Q: What does HSE06@PBE give for the gallium aluminum indium nitride Ga3AlIn2N6 (P31m) (uniaxially strained by +1.5% along [1-100])?
A: The theoretical band gap Eg is 2.32 eV.

Task: estimate the PBE0 result for the strontium titanium oxide SrTiO3 (P4mm).
Answer: theoretical band gap Eg 4.05 eV
As measured, SrTiO3 (perovskite) has a band gap of 3.2 eV (indirect, approximate).

Task: estimate the DFT-LDA result for NiAl3 intermetallic (R-3m) (-0.75% biaxial strain parallel to (0001)).
Answer: theoretical band gap Eg 0.00 eV
When unstrained NiAl3 (Pnma) is measured, the band gap is 0 eV (metallic, no gap).

Task: estimate the HSE06@PBE result for the magnesium tin sulfide MgSnS2 (P4mm).
Answer: theoretical band gap Eg 1.32 eV

Q: What does HSE06@PBE give for SiGe5N8 (Pm) (uniaxially strained by -1% along [010])?
A: The theoretical band gap Eg is 4.05 eV.

Task: estimate the RPBE result for cubic Laves phase DyAl2.
Answer: theoretical band gap Eg 0.00 eV

Q: What does HSE06 hybrid DFT give for GeTi3O8 (P312)?
A: The theoretical band gap Eg is 5.13 eV.

Q: What does PBE0@PBE give for Mo2S3Se (P3m1) (+3% biaxial strain in the (0001) plane, other dimensions held)?
A: The theoretical band gap Eg is 1.48 eV.
Experiment gives Mo2S3Se (alloy, P63/mmc) an optical gap of 1.79 eV (1 layer, photoluminescence).

Task: estimate the DFT (PBEsol) result for Ta2NbW3 intermetallic (Cmmm) (+2% (001) biaxial strain, out-of-plane dimension fixed).
Answer: theoretical band gap Eg 0.00 eV

Q: What does HSE06@PBE give for the sodium tantalum niobium oxide Na2TaNbO6 (R-3)?
A: The theoretical band gap Eg is 4.12 eV.

Task: estimate the HSE06@PBE result for the barium yttrium niobium oxide Ba2YNbO6 (P4/mmm).
Answer: theoretical band gap Eg 2.24 eV
Measurements on Ba2YNbO6 (Fm-3m) find a band gap of 3.8 eV (powder, diffuse reflectance).

Q: What does HSE06@PBE give for KNbO3 (Amm2) (+2% uniaxial strain along [100])?
A: The theoretical band gap Eg is 3.87 eV.